* Cs5F4Cl(100) surface (space group C2/m, #12), 12.5-Å-thick slab: HISS computed band-gap energy 5.45 eV
* cristobalite-type GeO2 (space group P41212, #92), neutral native O interstitial (O_i), simulation box of 24 atoms: r2SCAN+D3(BJ) computed largest Eg near the Fermi energy 3.283 eV, computed ε(lowest unoccupied) − ε(highest occupied) 3.283 eV; vs experiment: undoped GeO2 (rutile, P42/mnm): band gap = 4.68 eV (10 K, optical absorption)
* Co2PtNi3 (space group Amm2), (010) surface, 3.9 Å film: r2SCAN (remark: doubtful: the cell's symmetry or starting geometry may have kept it from a lower structure) E_surf 2.29 J m⁻²
* Ga2CuAu3(001) surface (space group Pmmn, #59), 10.8-Å-thick slab: PBEsol WF 4.56 eV
* VNb2O6 (space group C2/m, #12): AK13 highest spin moment of any atom 2.744 Bohr magnetons
* Cu2RhMg3(10-10) surface (space group P-3m1, #164), 11.4-Å-thick slab: BEEF-vdW (remark: doubtful: it includes the strain energy of another functional's geometry) E_surf 1.22 J m⁻²
* RuTi3 (space group P4/mmm, #123), Ta on the Ti site (TaTi) (14-fold site), 1 out of 24: r2SCAN lattice parameter along the a axis 3.061 Å, c 6.739 Å, avg. dopant–NN distance (14 neighbors) 2.986 Å, relative variation of the volume per atom 0.107 %
* 6H-Ta2Ba4O9 (space group P63/m, #176), Ge on the Ta site (GeTa), 1 out of 4: PBEsol computed largest Eg near the Fermi energy 3.830 eV, computed ε(lowest unoccupied) − ε(highest occupied) 0.000 eV
* ZnNa2SiSe4(100) surface (space group I-4, #82), 13.3-Å-thick slab: LDA ionization potential (IP) 5.85 eV
* La2CaP (space group R-3m, #166): PBEsol electronic DOS in a window of about ±0.2 eV centered on the Fermi energy 1.317 states/eV per atom, mean Fermi velocity ⟨vF⟩ 1.970 10⁵ m/s, shear modulus (VRH average) 12.06 GPa, VRH-averaged elastic modulus E 31.24 GPa, C11 49.45 GPa, C12 14.94 GPa
* TeO2(100) surface (space group Ima2, #46), 10.4-Å-thick slab: HISS (remark: doubtful: the cells may differ in a second way, such as a distortion that only some of them made, so their differences needn't come from the stated change) E_vac − E_CBM 3.76 eV
* CdMgSSe(010) surface (space group Pm, #6), 10.4-Å-thick slab: r2SCAN E_surf 0.50 J m⁻²
* wurtzite MgTe, Nb on the Mg site (NbMg), 1 out of 24: PBEsol total spin magnetic moment of the cell 3 Bohr magnetons, highest spin moment of any atom 1.938 Bohr magnetons
* MgSi2O5 (space group Cmcm), (001) surface, 14.4 Å film: HSE12s computed direct band gap 5.680 eV
* Ca3Al2Si2 (space group Immm): v2-sregTM electronic DOS in a window of about ±0.2 eV centered on the Fermi energy 0.275 states/eV per atom
* GaInPAs (space group P-4m2, #115), Se on the P site (SeP) (next to 4 In), 1 out of 8: r2SCAN energy of substitution 0.34 eV